DFT results

NdNiGe3 [I4mm, #107], (100)-oriented surface, nonmagnetic calculation by r2SCAN => work function 4.0 eV
SrSO4 [P2_1/c, #14], carriers: electrons by HSE06 => electron mass in HSE06, in the lightest direction 0.48 mₑ, electron mass in HSE06, in the heaviest direction 0.50 mₑ, assured density-of-states mass of the electrons in HSE06 0.48 mₑ, complexity factor of the electrons in HSE06 1, assured complexity factor of the electrons in HSE06 1, least vertical distance from the electrons' band to the next, near its edge, in HSE06 1.17 eV
Ga2SeO6 [P4_2/mnm, #136] by r2SCAN => shear modulus 113 GPa, Young's modulus 290 GPa
Re16CuB24 [P-3m1, #164] by r2SCAN => magnetic moment 0.0 μB/atom
AlNbTe2Br5 [C2/m, #12], H_i by the study of a defect (r2SCAN+rVV10, against HSE06's band edges) => defect's formation energy in mid-gap, under the growth that favours it 0.87 eV
Ca3YF9 [Pm-3m, #221] by r2SCAN+rVV10 => formation energy -4.3 eV/atom
Zr5In7Ga5Sn3 [F222, #22], (010)-oriented surface by r2SCAN => surface energy 1.0 J/m2
Pa2Ni9P [Pmmm, #47] by r2SCAN => magnetic moment 0.0 μB/atom
BaMgI4 [I4_1/a, #88] by r2SCAN+rVV10 => density 4.42 g/cm³, energy above competing phases 47 meV/atom, cohesive energy 3.25 eV/atom
LiZnAlS3 [P2_1, #4] by r2SCAN => volume 20 Å³/atom
AcSCl [F-43m, #216], (331)-oriented surface by r2SCAN => surface energy 0.5 J/m2
In6As2Se5S [Pm] by r2SCAN+rVV10 => shear modulus 15 GPa, Young's modulus 39 GPa
BiGeTaO6 [P312, #149] by DD-RSH-CAM with spin-orbit coupling => calculated band gap 3.9 eV
Mo2Si [P4/nmm] by PBEsol => density 8.50 g/cm³, energy above competing phases 131 meV/atom, states at Fermi level 0.35 per eV per atom
K2HfGeO5 [P4/nmm, #129] by r2SCAN => magnetic moment 0.0 μB/atom
In2(NH2)S2Cl [Pmmn, #59], (001)-oriented surface by HSE06, as a correction to r2SCAN+rVV10 => ionisation energy by HSE06 at the most stable face 7.02 eV, electron affinity by HSE06 4.71 eV
Rb3Cr7O12 [C2/m] by r2SCAN (remark: the magnetic order is undecided) => magnetic moment 0.0 μB/atom
SrAcAlTiO6 [P4_2/mmc, #131] by r2SCAN => density 6.90 g/cm³, energy above competing phases -5 meV/atom, cohesive energy 6.59 eV/atom
Lu15AgBi16O48 [P1, #1] by HSEsol => calculated band gap with spin-orbit coupling 2.09 eV, density 9.47 g/cm³, energy above competing phases 60 meV/atom
BaSiF6 [R-3m] by DD-r2SCANH with spin-orbit coupling => excess of the least direct gap over the band gap by DD-r2SCANH 0.00 eV
HfMo7 [Im-3m] by r2SCAN => bulk modulus 247 GPa
Sr5LaV2O7N3 [P-1] by r2SCAN => formation energy -2.6 eV/atom
Sc5Pt2In4 [Pbam, #55], (100)-oriented surface by r2SCAN => work function 3.6 eV
Zr32BC24N7 [Pmmm, #47] by r2SCAN => bulk modulus 237 GPa
CaSnO3 [R-3, #148], (0001)-oriented surface by DD-RSH-CAM, as a correction to r2SCAN => ionisation energy by DD-RSH-CAM 6.12 eV, electron affinity by DD-RSH-CAM -0.20 eV [experiment: CaSnO3 (Pnma): ionisation energy 8.305 eV (film, 12 nm, in situ UPS)]
Sr2ThSi4O12 [P4/nbm, #125] by HSE06 => calculated band gap 6.4 eV
KBaB3O6 [P6322] by r2SCAN => formation energy -2.7 eV/atom
antiperovskite La3PbC by r2SCAN+rVV10 => volume 28 Å³/atom
W13PbAs2 [P4/mmm, #123] by r2SCAN => volume 17 Å³/atom
LaCuO3 [Im-3, #204], (110)-oriented surface by r2SCAN (remark: may be polar) => surface energy 1.2 J/m2
Ho6Ni13Ga3 [R-3m] by r2SCAN => volume 15 Å³/atom
Ta6In3C4 [R-3m, #166] by r2SCAN => bulk modulus 166 GPa